Computed values

crystal & symmetry & case & experiment & functional & remark & V/N [Å^3/atom] \\
\hline
orthorhombic MgSiN2 & Pna21 & +1.2% uniaxial strain along [010] & - & PET-OMat-S (machine-learned potential) & - & 10.9 \\
BaNiO3-type BaTiS$_3$ & - & at 3 GPa & BaTiS3 (P63/mmc) at ambient pressure: volume = 22.92 Å³/atom (diffraction) & SevenNet-0 (machine-learned potential) & - & 22.1 \\
tetragonal PbTiO$_3$ & P4mm, tetragonal & - & volume = 12.68 Å³/atom (298 K, diffraction) & DFT-PBE & doubtful: it relaxed to a cell whose proportions differ from the given one's by over 8% & 14.1 \\
cubic ThFe$_2$ & Fd$\bar{3}$m, cubic & at 12 GPa & ThFe2 (I4/mmm) at ambient pressure: volume = 26.69 Å³/atom (diffraction) & DFT-r2SCAN & - & 15.8 \\
rhombohedral ordered Sn$_{0.125}$Ge$_{0.25}$Si$_{0.625}$ & R3m, rhombohedral & - & - & DFT-PBE & - & 23.0 \\
Ga2AlP3 & Cm & Cm order with 39% unlike pairs & - & GFN1-xTB (tight binding) & - & 22.1 \\
tetragonal BaO$_2$ & I4/mmm, tetragonal & - & volume = 16.33 Å³/atom (diffraction) & LAK & - & 17.1 \\
monoclinic ordered Al$_2$S$_{1.5}$Se$_{1.5}$ & P2/m, monoclinic & +0.75% [100] uniaxial strain & - & MACE-MPA-0+D3(BJ) (machine-learned potential) & - & 19.7 \\
ZnTe & F-43m & - & volume = 28.08 Å³/atom (diffraction) & PET-OMAD-S (machine-learned potential) & - & 28.0 \\
tetragonal MnCo$_4$Ni$_3$ & P$\bar{4}$m2, tetragonal & - & - & MEAM (force field) & - & 11.2 \\
corderoite (Hg$_3$S$_2$Cl$_2$) & I2$_1$3, cubic & - & volume = 25.52 Å³/atom (diffraction) & PET-OMAD-S (machine-learned potential) & - & 25.6 \\
In4AlN5 & R3m & - & - & MACE-MPA-0 (machine-learned potential) & - & 15.0 \\
tetragonal YTaO$_4$ & P$\bar{4}$m2, tetragonal & - & YTaO4 (P2/c): volume = 12.21 Å³/atom (diffraction) & DFT (LDA) & - & 10.9 \\
cubic PbZrO$_3$ & - & relaxed from Pm-3m & PbZrO3 (Pbam): volume = 14.25 Å³/atom (300 K, diffraction) & DFT-PBE & - & 14.6 \\
InAlP2 & P3m1 & - & - & PBEsol+D3(BJ) & - & 22.6 \\
monoclinic RuNiSi$_2$ & P2$_1$, monoclinic & -2% [010] uniaxial strain & - & DFT-r2SCAN & - & 11.9 \\